{"compound": "Mg3BN3", "space_group": "P4/mmm", "system": "+1.2% shear strain between [110] and [001]", "method": "PBE0", "calculated direct band gap [eV]": 2.215}
{"compound": "monoclinic Zn3Cd2MgSe6", "space_group": "Cm", "method": "HSE06 hybrid DFT", "calculated direct band gap [eV]": 2.006}
{"compound": "tetragonal ordered PbS0.25Se0.75", "space_group": "P4/mmm", "method": "DFT-LDA", "calculated direct band gap [eV]": 0.316}
{"compound": "monoclinic SnCa2F8", "space_group": "C2/m", "system": "on the lattice of Sr2SnF8", "method": "RS-DDH", "calculated direct band gap [eV]": 10.01}
{"compound": "rhombohedral ZrSc2CaO6", "space_group": "R3", "method": "r2SCAN meta-GGA", "calculated direct band gap [eV]": 4.968}
{"compound": "HfZr2TiO8", "space_group": "P-42m", "method": "GW (G0W0 from r²SCAN)", "calculated direct band gap [eV]": 5.385}
{"compound": "In2GaAlP4", "space_group": "Cm", "system": "-3.6% biaxial strain in the (100) plane", "method": "HSE06 hybrid DFT", "calculated direct band gap [eV]": 1.927}
{"compound": "orthorhombic AgHS", "space_group": "Aem2", "system": "-1.5% biaxial strain in the (100) plane", "method": "GW (G0W0 from PBEsol)", "calculated direct band gap [eV]": 3.625}
{"compound": "CdAl2SeTe3", "space_group": "P1", "system": "on the lattice of ZnAl2SeTe3", "method": "r2SCAN meta-GGA", "calculated direct band gap [eV]": 2.349}
{"compound": "trigonal Al2InAsP2", "space_group": "P3m1", "method": "MS2", "calculated direct band gap [eV]": 2.204}
{"compound": "HgZnTe2", "space_group": "I-42d", "system": "at 3 GPa", "method": "HISS", "calculated direct band gap [eV]": 1.586}
{"compound": "Cs2SrPb2Se4", "space_group": "C2/m", "system": "-0.5% biaxial strain in the (001) plane", "method": "DD-RSH-CAM", "calculated direct band gap [eV]": 2.141}
{"compound": "LaAs2O4Br", "space_group": "P4/mmm", "method": "HLE17", "calculated direct band gap [eV]": 0.877}
{"compound": "triclinic ordered NbOI0.5Br1.5", "space_group": "P1", "system": "+2% uniaxial strain along [010]", "method": "optB88-vdW", "calculated direct band gap [eV]": 0.657}
{"compound": "RbYS2", "space_group": "P63/mmc", "system": "+2.25% biaxial strain in the (10-10) plane", "method": "r²SCAN50+SOC", "calculated direct band gap [eV]": 6.587, "energy difference ΔE with respect to the unstrained lattice [meV/atom]": 8.166, "average in-plane stress (σxx + σyy)/2 (tensile > 0) [GPa]": 2.080}
{"compound": "cubic AlAuTi", "space_group": "F-43m", "method": "evGW0@r²SCAN", "calculated direct band gap [eV]": 1.494}
{"compound": "tetragonal BiMgBaF", "space_group": "P4/nmm", "system": "+1% biaxial strain in the (001) plane", "method": "WC", "calculated direct band gap [eV]": 0.979, "measured": "unstrained BiMgBaF (LaOAgS-type (1111) tetragonal, P4/nmm): band gap 0.9 eV (powder, diffuse reflectance)"}
{"compound": "rhombohedral ordered In0.75Ga0.25P0.75Sb0.25", "space_group": "R3m", "system": "on the lattice of In3GaAs3Sb", "method": "HSE06 hybrid DFT", "calculated direct band gap [eV]": 0.254}
{"compound": "tetragonal SnAlLiS4", "space_group": "I-4", "method": "HISS", "calculated direct band gap [eV]": 4.395}
{"compound": "rhombohedral ordered Ba0.5Ca0.5S", "space_group": "R-3m", "system": "on the lattice of SrCaS2", "method": "r2SCAN meta-GGA", "calculated direct band gap [eV]": 2.710}
{"compound": "rhombohedral BiLuO3", "space_group": "R-3", "system": "at 6 GPa", "method": "PBE0", "calculated direct band gap [eV]": 4.299}
{"compound": "tetragonal NaAg2AsSe4", "space_group": "I-4", "system": "on the lattice of Ag2CuAsSe4", "method": "HSEsol", "calculated direct band gap [eV]": 1.357}
{"compound": "Sr2TaNbO7", "space_group": "Cm", "method": "B1WC", "calculated direct band gap [eV]": 5.857}
{"compound": "rhombohedral Na2KP", "space_group": "R3m", "method": "OFR2", "calculated direct band gap [eV]": 0.235}